Calculated properties

crystal  symmetry  case  theory  K$_0$ [GPa]  expt.
2H-Ge  -  -  GGA-PBEsol  66  Ge (phase not stated): bulk modulus 77 GPa (powder, from equation-of-state fit, energy-dispersive X-ray diffraction)
InLa  Pm$\bar{3}$m  in the ThLa lattice  PET-OMat-S (machine-learned potential)  31  -
Co$_2$Ni$_2$GeSi$_3$  Pm  -  PET-OMat-S (machine-learned potential)  166  -
Hf$_4$Si$_3$Ge  P2/m  -  PET-OMat-S (machine-learned potential)  118  -
theta-TaN  -  -  AM05  366  bulk modulus 369 GPa (powder, synchrotron XRD in a diamond anvil cell to 41 GPa)
wurtzite HgSe  P6$_3$mc  -  PET-OMAD-S (machine-learned potential)  49  HgSe (zincblende, F-43m): bulk modulus 50 GPa
YFeBC  P4mm  -  MACE-MPA-0 (machine-learned potential)  149  -
InCd$_3$  Pm$\bar{3}$m  in the NbCd$_3$ lattice  PET-OMat-S (machine-learned potential)  95  -